Calculated properties

| crystal | space group | case | functional | remark | result | expt. |
|---|---|---|---|---|---|---|
| rock-salt PbSe | Fm-3m | - | PET-MAD-S 1.6 (machine-learned potential) | - | volume 29.6 Å³ per atom | volume 28.45 Å³/atom (120 K, diffraction) |
| Al5Co3 | Im-3m | - | WC | doubtful: it includes the strain energy of another functional's geometry | energy of formation -0.35 eV per atom | - |
| MgCu2Se2 | P-4m2 | uniaxial ε_[100] = +1%, ε_⊥ = 0 | rSCAN | doubtful: the gap is so narrow that the bands may be crossed or inverted | calculated band gap 0.10 eV | - |
| MgVPBr | P4/mmm | - | PBEsol | doubtful: it includes the strain energy of another functional's geometry | energy of formation -0.33 eV per atom | - |
| KCuNbN2 | P-4m2 | lattice fixed to that of KCuVN2 | PBEsol | - | density of states within about 0.2 eV of the Fermi level 0.475 states/eV per atom | - |
| Fe3GaO6 | R3 | -0.5% biaxial strain in the (0001) plane | mBJ | - | net moment 0.50 μB per atom | - |
| Ruddlesden-Popper Ba2SnO4 | - | +3% (001) biaxial strain | rigid-ion Morse (force field) | - | lowest optical phonon at the zone centre (negative if imaginary) 81.77 cm⁻¹ | - |
| Sn | P63/mmc | (11-20) biaxial strain, ε_∥ = +1.6%, ε_⊥ = 0 | vdW-DF-cx | - | density of states within about 0.2 eV of the Fermi level 0.050 states/eV per atom; energy relative to the unstrained cell 5.307 meV/atom; mean in-plane stress, positive in tension 1.408 GPa | - |